PBE+D3(BJ) predicts that Zn6P3BrCl2 [P31m] has a calculated E_gap of 0.00 eV.
DFT-PBEsol predicts that AuCoSn2 [P3m1] (+1.5% biaxial strain in the (0001) plane) has a strain energy per atom of 3.802 meV atom⁻¹ and a mean in-plane stress (negative in compression) of 2.426 GPa.
DFT-PBE predicts that LaCo2As2 [I4/mmm] has a density of electronic states g(E) within roughly 0.2 eV on either side of the Fermi level of 0.541 states/eV per atom, a spin polarization near the Fermi level of 3.20 % and a maximum atom-resolved spin moment of 0.792 μ_B.
DFT (LDA) predicts that ordered Mg0.5Zn0.5Se [Imma] has an enthalpy of formation of -0.79 eV atom⁻¹.
DFT-PBE gives TiSi3O8 [C2] a calculated minimum vertical band gap of 4.543 eV.
DFT-PBE predicts that Hf3Si3N8 [P-6] has a density ρ of 6.323 g/cm³, an average nearest-neighbor distance ⟨d_NN⟩ of 1.838 Å, a lattice constant a of 8.370 Å, a c-axis length of 3.167 Å and a mean distance between the hafnium site and the 4 closest atoms of 2.030 Å.
DFT-r2SCAN gives W3Ru [P2/m] (under +1.2% shear between [010] and [100]) an average nearest-neighbor distance ⟨d_NN⟩ of 2.689 Å, a shortest Ru–neighbor distance in the first coordination shell of 2.705 Å and a maximum distance from Ru to its first-shell neighbors of 2.746 Å.
DFT-PBE predicts that CoTiSn [P6_3/mmc] (under biaxial strain of +0.5% in the (10-10) plane) has a cell volume per atom of 15.8 Å³ per atom. Experimentally, unstrained CoTiSn (F-43m) has a volume of 17.97 Å³/atom (diffraction).